Calculated properties

HSE12s gives L12 MnNi3 (space group Pm-3m) a volume of 12.1 Å³/atom. Measurements on it find a volume of 11.60 Å³/atom (diffraction).
r²SCAN gives MoZr2C3 (space group P3m1) a volume of 15.1 Å³/atom.
rVV10 predicts that BiBr3 (space group C2/m, No. 12) has a volume of 35.6 Å³/atom. Measurements on BiBr3 (C2/m) find a volume of 36.37 Å³/atom (diffraction).
HSEsol predicts that AgTa3 (space group Cmmm, No. 65) has a volume of 17.4 Å³/atom.
GGA-PBEsol gives ThSr2S4 (space group Cmmm, No. 65) a volume of 30.3 Å³/atom.
PET-MAD-S 1.6 (machine-learned potential) predicts that MgZnHg4Se4Te2 (space group Cm) (at 4 GPa) has a volume of 27.6 Å³/atom.
SevenNet-0 (machine-learned potential) predicts that AgPt2B (space group P-3m1, No. 164) has a volume of 15.1 Å³/atom.
GGA-PBEsol predicts that GaLuSe2 (space group R-3m, No. 166) has a volume of 24.3 Å³/atom.
r²SCAN predicts that Zn3BeTe4 (space group P-43m, No. 215) has a volume of 27.0 Å³/atom.
r²SCAN predicts that Y3Co2Ga (space group P4/mmm) has a volume of 20.7 Å³/atom.
r²SCAN gives SnSiC (space group P-3m1, No. 164) (uniaxial strain ∥ [1-100]: -3%) a volume of 17.5 Å³/atom.
MS-B86bl predicts that GaZnY (space group P63mc, No. 186) (4 GPa) has a volume of 19.2 Å³/atom.
optB88-vdW predicts that Zr4Sn2CN (space group P-3m1) has a volume of 17.8 Å³/atom.
HSE gives Sc2SeP (space group P63/mmc) a volume of 19.5 Å³/atom.
HSE gives TiNi2 (space group Cmcm) a volume of 12.1 Å³/atom.
r2SCAN+D3(BJ) gives HHgCl3 (space group P-1, No. 2) a volume of 24.8 Å³/atom.
r²SCAN gives Zn5Se2Te3 (space group I-4m2) a volume of 26.2 Å³/atom.
TM gives PbCdAg2Te4 (space group I-42m, No. 121) a volume of 33.9 Å³/atom.
GGA-PBEsol predicts that Cs2TeCl4I2 (space group I4/mmm, No. 139) (1.5 GPa) has a volume of 32.6 Å³/atom.
GGA-PBEsol predicts that Eu2FeH6 (space group Fm-3m) (-1% biaxial strain in the (001) plane) has a volume of 9.9 Å³/atom.
HSE gives PtIr2Ti3 (space group P4/mmm, No. 123) (biaxially strained by -2.4% in the (001) plane) a volume of 14.5 Å³/atom.
HSE gives Pd7Li (space group Fm-3m) a volume of 14.6 Å³/atom.
BEEF-vdW gives Mo2ScB4 (space group Immm, No. 71) a volume of 10.1 Å³/atom.
r²SCAN predicts that Sn2Ge2STe3 (space group R3m) (+1.5% biaxial strain in the (0001) plane) has a volume of 29.0 Å³/atom.